First-principles data

1. Zr2Al3 (Fdd2, orthorhombic), -3% biaxial strain in the (001) plane: LAK volume 18.2 Å³ per atom
2. K (Im-3m, cubic): DFT (LDA) volume 58.6 Å³ per atom [experiment: volume 71.77 Å³/atom (66 K, diffraction)]
3. NbPt3Se6Te2 (P3m1, trigonal): SCAN+rVV10 volume 22.8 Å³ per atom
4. CaAgBi (P63/mmc, hexagonal): DFT (r2SCAN) volume 27.3 Å³ per atom
5. Tl3GaAlSb5 (Imm2, orthorhombic), +1.6% biaxial strain in the (010) plane: DFT (r2SCAN) volume 34.6 Å³ per atom
6. PbSiO4 (F-43m, cubic): hybrid DFT (HSE06) volume 23.8 Å³ per atom
7. BaGa2Se4 (Cccm), +0.75% biaxial strain in the (010) plane: PET-MAD-S 1.6 (machine-learned potential) volume 29.6 Å³ per atom
8. TaPt2Ni (I-4m2, tetragonal): DFT (r2SCAN) volume 14.5 Å³ per atom
9. C5H12S4 (I-4, tetragonal): r²SCAN+rVV10 volume 11.3 Å³ per atom
10. PbSn4HgSe6 (P2/m, monoclinic): DFT (r2SCAN) volume 27.0 Å³ per atom
11. Sc2Pd6B (Fm-3m, cubic): r²SCAN-L volume 15.2 Å³ per atom
12. C4H12F4O2S2Sn2 (P-1, triclinic), at 6 GPa: r²SCAN+D3(BJ) volume 9.1 Å³ per atom [experiment: C4H12F4O2S2Sn2 (P-1) at ambient pressure: volume 11.90 Å³/atom (100 K, diffraction)]
13. Ti5CrMn6 (Immm, orthorhombic), at 7.5 GPa: DFT-PBEsol volume 11.9 Å³ per atom
14. In2Al5As4P3 (R3m, rhombohedral): GFN1-xTB (tight binding) volume 22.8 Å³ per atom
15. Mg3Hg3Se5Te (P3m1, trigonal): DFT-PBEsol volume 28.5 Å³ per atom
16. BaNa2GeSSe3 (Cmm2, orthorhombic): hybrid DFT (HSE06) volume 27.3 Å³ per atom